Simulation summary

* CsLa4AlTiTa4O20 (P-1, No. 2): DFT (r2SCAN) bulk modulus B 53 GPa
* In2(CN2)3 (P6_3/mcm, No. 193): DFT (r2SCAN) bulk modulus B 47 GPa
* Na23Sb7S31 (C2, No. 5): DFT (r2SCAN) bulk modulus B 21 GPa
* Mn3FeCo4Sb2 (I4/mmm, No. 139): DFT (r2SCAN) bulk modulus B 112 GPa
* In2Te2S (Imm2): r²SCAN+rVV10 bulk modulus B 25 GPa
* SnAs2O7 (P2_1/c, No. 14): DFT (r2SCAN) bulk modulus B 37 GPa
* La7Cu16ZrO32 (P1, No. 1): r²SCAN+U bulk modulus B 160 GPa
* Ho5Pt4 (Pnma, No. 62): DFT (r2SCAN) bulk modulus B 101 GPa
* RbAsSeS5 (Pmn2_1, No. 31): r²SCAN+rVV10 bulk modulus B 12 GPa
* Li2MgNi3O8 (P4_332, No. 212): DFT (r2SCAN) bulk modulus B 140 GPa
* K4Tl2PbHg8CdS16 (F222, No. 22): DFT (r2SCAN) bulk modulus B 21 GPa
* FeCo4Al (C2/m, No. 12): DFT (r2SCAN) bulk modulus B 180 GPa
* Li4Al3Sb2Te2I3 (I-4m2): r²SCAN+rVV10 bulk modulus B 29 GPa
* Ba5Hf4TaN10 (P4/n, No. 85): r²SCAN+rVV10 bulk modulus B 119 GPa
* AgPHSF (P2_1/c, No. 14): DFT (r2SCAN) bulk modulus B 24 GPa
* cadmoindite (CdIn2S4): DFT (r2SCAN) bulk modulus B 73 GPa; vs observed: bulk modulus 78 GPa (powder, high-pressure X-ray diffraction)
* monoclinic CuNb2O6: DFT (r2SCAN) bulk modulus B 120 GPa
* LaC6 (P63/mmc): DFT (PBEsol) bulk modulus B 195 GPa
* Ti6C5 (P3_112, No. 151): DFT (r2SCAN) bulk modulus B 215 GPa
* CaPd2Sn (Fm-3m, No. 225): DFT (r2SCAN) bulk modulus B 97 GPa
* Sc7O3N4 (R-3m, No. 166): DFT (r2SCAN) bulk modulus B 200 GPa
* Rb2BaHfO4 (P2/c, No. 13): r²SCAN+rVV10 bulk modulus B 75 GPa
* KMoO3 (Pm-3m, No. 221): r²SCAN+rVV10 bulk modulus B 214 GPa
* Nb2Te (P4/nmm): r²SCAN+D4 bulk modulus B 66 GPa